First-principles data

Cs2MnCl4 in C2/m
functional: DFT-HSE06
computed widest band gap in the vicinity of the Fermi level: 5.419 eV
computed energy of the lowest unoccupied state relative to the highest occupied state: 5.419 eV
maximum spin magnetic moment on a single atom: 4.516 μB
measured: Cs2MnCl4 (α (low-temperature, K2NiF4 type), I4/mmm): ordered moment = 4.9 μB (for Mn, 4.2 K, neutron diffraction)

AlSb, Fe_Al, 1-in-27 replacement
functional: DFT-HSE06
remark: doubtful
computed widest band gap in the vicinity of the Fermi level: 0.741 eV
computed energy of the lowest unoccupied state relative to the highest occupied state: 0.741 eV
measured: undoped AlSb (F-43m): band gap = 1.62 eV (300 K)

greenockite (CdS)
functional: DFT-HSE06
computed widest band gap in the vicinity of the Fermi level: 2.002 eV
computed energy of the lowest unoccupied state relative to the highest occupied state: 2.002 eV
measured: band gap = 2.58 eV (at 1.3 K)

SiO2 in Ama2, P_O (site 3 of 3), 1-in-24 replacement
functional: DD-r²SCANH
computed widest band gap in the vicinity of the Fermi level: 5.902 eV
computed energy of the lowest unoccupied state relative to the highest occupied state: 5.902 eV
cell spin magnetic moment: 1 μB
maximum spin magnetic moment on a single atom: 0.452 μB
measured: undoped SiO2 (phase not stated): band gap = 9.0 eV (300 K)

InSiS3, isolated sheet
functional: v2-sregTM
computed widest band gap in the vicinity of the Fermi level: 1.727 eV
computed energy of the lowest unoccupied state relative to the highest occupied state: 1.727 eV

Tl2HgSnSe4 in I-42m
functional: WC
computed widest band gap in the vicinity of the Fermi level: 0.233 eV
computed energy of the lowest unoccupied state relative to the highest occupied state: 0.233 eV
measured: band gap = 1.26 eV

BaCa2Ti2H14 in I4/mmm, V_Ti^×, calculated in a cell of 38 atoms
functional: DD-PBE0
computed widest band gap in the vicinity of the Fermi level: 3.093 eV
computed energy of the lowest unoccupied state relative to the highest occupied state: 3.093 eV

ferroelectric LiNbO3, Zn_Nb, 1-in-8 replacement
functional: B3PW91
remark: doubtful
computed widest band gap in the vicinity of the Fermi level: 2.320 eV
measured: undoped LiNbO3 (trigonal, R3c): band gap = 4.0 eV

SnSi2Ge3 in P6_3mc
functional: SCAN0
remark: doubtful
computed widest band gap in the vicinity of the Fermi level: 0.758 eV
computed energy of the lowest unoccupied state relative to the highest occupied state: 0.758 eV

BaSr2MgSi2O8 in P-3m1
functional: DFT-r2SCAN
computed widest band gap in the vicinity of the Fermi level: 5.758 eV
computed energy of the lowest unoccupied state relative to the highest occupied state: 5.758 eV

ordered Rb0.5K2.5P in P3m1, Ge_P (next to 8 K and 3 Rb), 1-in-6 replacement
functional: r²SCANh
remark: doubtful
computed widest band gap in the vicinity of the Fermi level: 0.202 eV
computed energy of the lowest unoccupied state relative to the highest occupied state: 0.202 eV

AsP, Sb substituting for As in a sheet, 1 in 16
functional: DFT-HSE06
computed widest band gap in the vicinity of the Fermi level: 2.418 eV
computed energy of the lowest unoccupied state relative to the highest occupied state: 2.418 eV

scheelite-type CaMoO4 in I4_1/a, Pb_Mo, 1-in-8 replacement
functional: DFT-HSE06
computed widest band gap in the vicinity of the Fermi level: 2.144 eV
computed energy of the lowest unoccupied state relative to the highest occupied state: 0.478 eV
cell spin magnetic moment: 2 μB
maximum spin magnetic moment on a single atom: 0.690 μB
measured: undoped CaMoO4 (tetragonal scheelite, I41/a): band gap = 3.79 eV (powder, UV-vis diffuse reflectance)

ordered In0.25Ga0.5Al0.25P in P1
functional: DFT-HSE06
computed widest band gap in the vicinity of the Fermi level: 1.205 eV
computed energy of the lowest unoccupied state relative to the highest occupied state: 1.205 eV

ordered Sb2S0.5Te2.5, V_Sb^× (site 3 of 4) in a sheet, calculated in a cell of 20 atoms
functional: HISS
remark: doubtful: the moment doesn't fit the electron count, so bands are partly filled on this k-mesh
computed widest band gap in the vicinity of the Fermi level: 0.882 eV
computed energy of the lowest unoccupied state relative to the highest occupied state: 0.000 eV
cell spin magnetic moment: 1.5 μB
maximum spin magnetic moment on a single atom: 0.323 μB

tetragonal rutile SnO2, Ir_Sn, 1-in-8 replacement
functional: DFT-HSE06
computed widest band gap in the vicinity of the Fermi level: 1.750 eV
computed energy of the lowest unoccupied state relative to the highest occupied state: 1.750 eV
cell spin magnetic moment: 1 μB
maximum spin magnetic moment on a single atom: 0.603 μB
measured: undoped SnO2 (P42/mnm): band gap = 3.5 eV (approximate)

Y3RuI3 in P2_1/m
functional: B3LYP
remark: doubtful
computed widest band gap in the vicinity of the Fermi level: 0.651 eV
computed energy of the lowest unoccupied state relative to the highest occupied state: 0.651 eV

CN in Pnnm, Cl_N, 1-in-16 replacement
functional: DSH
computed widest band gap in the vicinity of the Fermi level: 1.975 eV
computed energy of the lowest unoccupied state relative to the highest occupied state: 1.975 eV

ilmenite-type CuVO3 in R-3, Bi substituting for V, 1 in 8
functional: DFT-HSE06
remark: doubtful
computed widest band gap in the vicinity of the Fermi level: 0.452 eV

InAsS4 in I-4
functional: DD-r²SCANH
computed widest band gap in the vicinity of the Fermi level: 3.434 eV
computed energy of the lowest unoccupied state relative to the highest occupied state: 3.434 eV

Na2InRhO4 in P2/m, Tl_In, 1-in-4 replacement
functional: DFT-HSE06
computed widest band gap in the vicinity of the Fermi level: 2.947 eV
computed energy of the lowest unoccupied state relative to the highest occupied state: 2.947 eV

4H-SnS2 in P63mc, Te substituting for S (site 2 of 2), 1 in 16
functional: MS1
computed widest band gap in the vicinity of the Fermi level: 0.906 eV
computed energy of the lowest unoccupied state relative to the highest occupied state: 0.906 eV
measured: undoped SnS2 (4-layer polytype, P63mc): band gap = 2.22 eV (optical absorption)

Mg2Zn2Se3Te in Cm, neutral Mg vacancy (site 1 of 2), 32-atom cell
functional: r²SCAN+D4
remark: doubtful: the moment doesn't fit the electron count, so bands are partly filled on this k-mesh
computed widest band gap in the vicinity of the Fermi level: 2.064 eV
computed energy of the lowest unoccupied state relative to the highest occupied state: 0.000 eV

MgCdZn4O6 in Pm, Li substituting for Mg, 1 in 4
functional: DFT-HSE06
computed widest band gap in the vicinity of the Fermi level: 2.367 eV
computed energy of the lowest unoccupied state relative to the highest occupied state: 0.000 eV

RbLiTeCl6 in P312
functional: DFT-HSE06
computed widest band gap in the vicinity of the Fermi level: 3.910 eV
computed energy of the lowest unoccupied state relative to the highest occupied state: 3.910 eV

ordered GaP0.375As0.375Sb0.25 in Amm2
functional: HSE12
computed widest band gap in the vicinity of the Fermi level: 1.351 eV
computed energy of the lowest unoccupied state relative to the highest occupied state: 1.351 eV

MgCu2SiS3Se in Cm
functional: DFT-HSE06
computed widest band gap in the vicinity of the Fermi level: 2.682 eV
computed energy of the lowest unoccupied state relative to the highest occupied state: 2.682 eV

GeSb2Te4 in Pbam, Sb_Ge^×, calculated in a cell of 28 atoms
functional: DFT-HSE06
computed widest band gap in the vicinity of the Fermi level: 0.262 eV
computed energy of the lowest unoccupied state relative to the highest occupied state: 0.000 eV

Zr3GeO8 in I-42m, Ti substituting for Zr (8-fold site), 1 in 12
functional: DFT-r2SCAN
computed widest band gap in the vicinity of the Fermi level: 2.729 eV
computed energy of the lowest unoccupied state relative to the highest occupied state: 2.729 eV

YInSe3 in P3m1
functional: GW (G₀W₀@r²SCAN)
computed widest band gap in the vicinity of the Fermi level: 1.505 eV
computed energy of the lowest unoccupied state relative to the highest occupied state: 1.505 eV

BaGeAs2O8 in C2/m
functional: GW (G₀W₀@r²SCAN)
computed widest band gap in the vicinity of the Fermi level: 6.015 eV
computed energy of the lowest unoccupied state relative to the highest occupied state: 6.015 eV

TlCdCl3 in Imma
functional: DFT-HSE06
computed widest band gap in the vicinity of the Fermi level: 3.446 eV
computed energy of the lowest unoccupied state relative to the highest occupied state: 3.446 eV